Calculated properties

At the HSE level, iridium (Ir) (-0.8% strain applied along the [110] axis) shows a calculated VBM–CBM gap of 0.0 eV. When unstrained Ir (fcc, Fm-3m) is measured, the band gap is 0 eV (a metal, no gap).
According to SCAN, ZrNbB₄ (space group #51) ((2,2) superlattice) has a density of electronic states g(E) within roughly 0.4 eV on either side of the Fermi level of 0.259 states/eV per atom.
At the GGA-PBEsol level, Ni₃Ag₃Sn₂ (space group #187) shows a lowest ω_opt(Γ) (< 0 if imaginary) of 69.86 cm⁻¹.
According to GGA-PBEsol, NiWO4 (space group P2/c) (+3% biaxial strain in the (100) plane) (remark: not the ground state) has a volume per atom of 11 Å3/atom. When unstrained NiWO4 (P2/c) is measured, the volume is 10.65 Å³/atom (diffraction).